Simulation summary

Cs<sub>3</sub>NaMoWO<sub>8</sub> in P3m1, +0.5% biaxial strain in the (0001) plane / vdW-DF3-opt1 / cell volume per atom: 19.9 Å³ per atom
Rb<sub>4</sub>I<sub>3</sub>BrF<sub>4</sub> in Amm2, +1.5% uniaxial strain along [001] / LDA / computed band-gap energy: 1.27 eV
Y<sub>2</sub>MoO<sub>2</sub> in I4/mmm / HSE06 (remark: not the ground state; without LO-TO splitting) / maximum zone-center phonon frequency (no LO-TO splitting): 522 cm-1
Hf2TiS3Se3 in P3m1 / HSE06+D3(BJ) / computed band-gap energy: 1.00 eV
Co<sub>4</sub>PtNi in P6/mmm, at 9 GPa / LDA / density of states within about 0.2 eV of the Fermi energy: 1.159 states/eV per atom / spin polarization near the Fermi level: -76.38 % / highest spin moment of any atom: 1.683 Bohr magnetons
Ga<sub>3</sub>Al<sub>2</sub>AsSb<sub>4</sub> in R3m, -2.4% uniaxial strain along [0001] / r²SCAN / cell volume per atom: 27.5 Å³ per atom
AlN in P42/mnm, at 12 GPa / DD-RSH-CAM / computed smallest direct gap: 6.485 eV [observed: AlN (F-43m): smallest direct gap 5.93 eV (film, spectroscopic ellipsometry)]
Sc<sub>6</sub>Sn<sub>2</sub>O in P-3m1 / HSE06 / density of states within about 0.2 eV of the Fermi energy: 0.800 states/eV per atom
CaMoSe4 in I41/a / HSE06 / computed band-gap energy: 0.68 eV
α-As2Te3 in C2/m / r2SCAN+D3(BJ) / unit cell dimension a: 14.57 Å / b-axis length: 4.019 Å / cell parameter along the c axis: 9.971 Å / ρ: 6.081 g/cm^3 / average nearest-neighbor distance: 2.702 Å / ∠(a, c) of the conventional cell: 94.92 deg [observed: a = 14.4 Å (300 K, on the paper's own axes), density 6.25 g/cm³ (monoclinic)]
In<sub>6</sub>NP<sub>4</sub>As in R3, +2% biaxial strain in the (0001) plane, other dimensions held / GFN1-xTB (tight binding) / lowest zone-center optical phonon frequency (negative if imaginary): 45.67 cm-1
gamma-magnesium orthogermanate, -1.5% uniaxial strain along [001] / r²SCAN / energy difference ΔE with respect to the unstrained lattice: 1.614 meV atom⁻¹ / uniaxial stress σ (positive in tension): -3.421 GPa
CdAt<sub>2</sub> in R-3m, at 1 GPa / optB88-vdW / lowest zone-center optical phonon frequency (negative if imaginary): 39.81 cm-1
Ba<sub>2</sub>SrCa in Pmmm / GGA-PBEsol / ρ(300 K): 42.3 μΩ-cm
Sr<sub>6</sub>N<sub>2</sub>BiSb in Fm-3m / HSE06 / computed band-gap energy: 0.91 eV
Ti<sub>2</sub>CoAl<sub>3</sub> in P4/mmm / MACE-MPA-0 (machine-learned potential) (remark: without LO-TO splitting) / maximum zone-center phonon frequency (no LO-TO splitting): 341 cm-1